crystal, space group, system, theory, remark, result, measured
rock-salt strontium oxide, Fm-3m, -, DFT-r2SCAN, -, C44 54.81 GPa; Hill-averaged Poisson ratio 0.236; aggregate compressional wave velocity V_P 5.902 km s⁻¹; polycrystalline transverse sound velocity 3.469 km s⁻¹; Debye temperature from elastic wave velocities 442.8 K, "C44 56 GPa (NaCl type, single crystal, 298 K), Poisson's ratio 0.235 (isotropic average of measured elastic constants), longitudinal speed of sound 5.674 km/s (300 K, Hill average of single-crystal elastic constants), transverse speed of sound 3.49 km/s (240 K, Hill average of single-crystal elastic constants), Debye temperature 446 K (rock salt, calorimetric, from very high temperature heat capacity)"
La3B2C2N2, C2/m, "biaxial ε_∥ = +0.5%, (100) plane", DFT-r2SCAN, -, V/N 16.0 A^3/atom, -
Ag2BeSiTe3S, P1, -, r2SCANh, -, calculated E_g (direct) 2.132 eV; median ħω of optical transitions 5.242 eV, -
Hf2ZrN, P4/nmm, -, PET-OMat-S (machine-learned potential), -, G_VRH 68.63 GPa; isotropic Young's modulus in the Voigt–Reuss–Hill (VRH) scheme 174.4 GPa; C11 233.7 GPa; C12 90.50 GPa; C13 94.64 GPa; C33 144.6 GPa, -
Ga4AuPdSc2, Amm2, -, MACE-MPA-0 (machine-learned potential), -, B_0 102 GPa, -
silica, I4_1/amd, -1% uniaxial strain parallel to [100], DFT-PBEsol, without LO-TO splitting, highest-frequency Γ mode without LO–TO splitting 1235 1/cm, unstrained SiO2 (P42/mnm): highest zone-centre phonon 966.2 cm⁻¹ (Raman)
Eu2O2Te, P-3m1, -, MACE-MPA-0 (machine-learned potential), -, G_VRH 17.14 GPa; isotropic Young's modulus in the Voigt–Reuss–Hill (VRH) scheme 47.01 GPa; C11 86.80 GPa; C12 67.46 GPa; C13 36.12 GPa; C33 97.60 GPa, -
Mg6Ba2Si2Ge, Ima2, -, DFT-HSE06, -, density of states within about 0.4 eV of the Fermi energy 0.305 states/eV per atom, -
AlAgMg2Te4, I-42m, "under biaxial strain of -1.5% in the (100) plane, other dimensions fixed", DFT-PBEsol, -, electron effective mass m* 0.14 m0, -
VS3, P-1, -, r2SCAN+rVV10, -, calculated band gap E_g 0.50 eV, -
ZnCaSi, P6_3/mmc, "biaxial ε_∥ = -2.25%, (0001) plane", PET-OMAD-S (machine-learned potential), -, elastic strain energy 9.552 meV atom⁻¹; ⟨σ_∥⟩ (tension positive) -3.359 GPa, -
ordered Cd0.8Zn0.2S0.8Se0.2, R3m, -, DFT-HSE06, -, calculated band gap E_g 2.13 eV, -
Sn2Mn3S2, R-3m, -, PBEsol+DMFT, -, largest local d moment surviving at long times in the paramagnet 2.036 Bohr magnetons; largest instantaneous d-shell magnetic moment 2.638 Bohr magnetons, -
Bi2MgCaRb2, P-4m2, -, vdW-DF3-opt2, -, electron effective mass m* 0.09 m0, -
Rb2TeO2F4, I4/m, -, DFT-HSE06, -, E_form -2.14 eV/atom, -
thallium(I) sulfide, C2/m, -, DFT-HSE06, -, calculated band gap E_g 0.73 eV, Tl2S (R-3): band gap 1.0 eV (approximate)
RbHgBr3, Pm-3m, -, optB88-vdW, -, lowest optical phonon frequency at Γ (imaginary shown as negative) 15.33 1/cm, -
C28H26N4S4, P-1, at 3 GPa, HSE06+D3(BJ), doubtful: the cell isn't fully relaxed, calculated E_g (direct) 1.176 eV, -
Pd4Zr3Si4, Immm, -, MACE-MPA-0 (machine-learned potential), without LO-TO splitting, highest-frequency Γ mode without LO–TO splitting 385 1/cm, -
As2SO2, C2, "under biaxial strain of +4.5% in the (001) plane, other dimensions fixed", HSE06+D3, -, electron effective mass m* 0.90 m0, -
GaIn3N3As, P3m1, -, SevenNet-l3i5 (machine-learned potential), -, V/N 17.4 A^3/atom, -
PbCoZrLi, P4/nmm, -, BEEF-vdW, -, density of states within about 0.4 eV of the Fermi energy 0.705 states/eV per atom, -
GaInCuAgSe4, I-4, -, PBEsol+D3(BJ), -, calculated band gap E_g 0.00 eV, -
NbGaBa2O6, Fm-3m, -, WC, doubtful, electron effective mass m* 1.57 m0, -